Calculated properties

Task: estimate the GFN1-xTB (tight binding) result for α-Si3N4 (P31c) (-1% uniaxial strain along [11-20]).
Answer: theoretical smallest direct gap 4.836 eV
Experiment gives unstrained Si3N4 (P31c) an optical gap of 5.6 eV (powder, diffuse reflectance edge).

Task: estimate the r2SCAN result for an ultrathin sheet of ZrTiSnSe<sub>6</sub> (+2.4% biaxial strain in its plane).
Answer: energy relative to the unstrained cell 11.38 meV/atom and mean in-plane stress, positive in tension 1.770 N/m

Q: What does MACE-MPA-0 (machine-learned potential) give for Ta2WN3 (P-62m)?
A: The elastic constant C44 is 89.72 GPa, the Poisson's ratio (Hill average) is 0.399, the longitudinal speed of sound in a polycrystal is 5.534 km/s, the transverse speed of sound in a polycrystal is 2.270 km/s and the elastic Debye temperature is 344.2 K.

Task: estimate the revPBE+D3(BJ) result for In2Ga2SSe3 (R3m).
Answer: hole mass (harmonic mean over directions) 0.186 m_e

Q: What does rev-vdW-DF2 give for SnGeO<sub>2</sub> (Cmc2<sub>1</sub>)?
A: The volume is 16 Å³ per atom.

Task: estimate the PBE result for a sheet of Sb2Te3 (-0.8% uniaxial strain along a shortest lattice vector) (remark: without LO-TO splitting).
Answer: highest zone-center phonon frequency 171 cm⁻¹

Task: estimate the MACE-MPA-0 (machine-learned potential) result for SnSi<sub>4</sub>Ge<sub>11</sub> (Pm) (+1% biaxial strain in the (010) plane).
Answer: volume 24 Å³ per atom

Q: What does MEAM (force field) give for fcc Pt (+1.6% biaxial strain in the (001) plane)?
A: The volume is 15 Å³ per atom.
When unstrained Pt (Fm-3m) is measured, the volume is 15.09 Å³/atom (diffraction).

Q: What does PET-OMat-S+D3(BJ) (machine-learned potential) give for Ag2CeAs2 (P-3m1) (-1.5% biaxial strain in the (10-10) plane, other dimensions held) (remark: without LO-TO splitting)?
A: The highest zone-center phonon frequency is 201 cm⁻¹.

Q: What does r2SCAN give for Ge2Si5C5 (Cm) (at 16 GPa) (remark: doubtful: the cells may differ in a second way, such as a distortion that only some of them made, so their differences needn't come from the stated change)?
A: The change in volume is -15.18 %.

Q: What does PBEsol give for rhombohedral AgAlPt₃O₈ (R3m)?
A: The volume is 12 Å³ per atom.

Task: estimate the PBE result for CaF2-type CoSi<sub>2</sub> (-2.25% biaxial strain in the (111) plane).
Answer: theoretical band gap 0.0 eV

Q: What does PBEsol give for La2BiAlO6 (P4/mmm)?
A: The formation energy is -2.4 eV per atom.

Q: What does LAK give for Ga<sub>5</sub>PAs<sub>3</sub>Sb (Cm)?
A: The hole mass (harmonic mean over directions) is 0.165 m_e.

Q: What does PBE give for RuCoCdAl (P4mm)?
A: The density of states within about 0.2 eV of the Fermi level is 1.011 states/eV per atom, the mean Fermi velocity is 2.879 10⁵ m/s, the spin polarisation near the Fermi level is -47.69 % and the largest spin moment on one atom is 0.886 μB.

Q: What does LDA give for wurtzite MgO (-0.8% uniaxial strain along [11-20])?
A: The theoretical band gap is 3.3 eV.
When unstrained MgO (phase not stated) is measured, the band gap is 7.8 eV (bulk value, approximate).

Q: What does vdW-DF-cx give for AgAuF4 (I4/mcm) (-1% biaxial strain in the (001) plane)?
A: The volume is 15 Å³ per atom.
When unstrained AgAuF4 (I4/mcm) is measured, the volume is 15.12 Å³/atom (diffraction).

Q: What does r2SCAN give for CaCu2O2 (I41/amd) (+0.8% uniaxial strain along [110])?
A: The theoretical smallest direct gap is 1.725 eV.

Task: estimate the PBE+U result for NaMnZrO<sub>4</sub> (Imma).
Answer: largest spin moment on one atom 3.880 μB

Task: estimate the LDA result for RePtS<sub>4</sub> (P2/m).
Answer: density of states within about 0.2 eV of the Fermi level 0.516 states/eV per atom

Q: What does PBEsol give for MgCd<sub>3</sub>S<sub>4</sub> (R3m) (+2.4% uniaxial strain along [0001])?
A: The volume is 24 Å³ per atom.

Task: estimate the MACE-MPA-0 (machine-learned potential) result for KSrNbTaO<sub>6</sub> (F-43m).
Answer: shear modulus (Hill average) 89.79 GPa, Young's modulus (Hill average) 228.6 GPa, elastic constant C11 339.7 GPa, elastic constant C12 81.97 GPa, elastic constant C44 70.27 GPa and Poisson's ratio (Hill average) 0.273

Task: estimate the rev-vdW-DF2 result for KBiZr<sub>2</sub>O<sub>6</sub> (Pmm2) (remark: doubtful).
Answer: hole mass (harmonic mean over directions) 1.831 m_e

Task: estimate the GLLB-SC result for Tl<sub>2</sub>SnCl<sub>6</sub> (Fm-3m) (-3.6% biaxial strain in the (001) plane, other dimensions held).
Answer: theoretical band gap 4.0 eV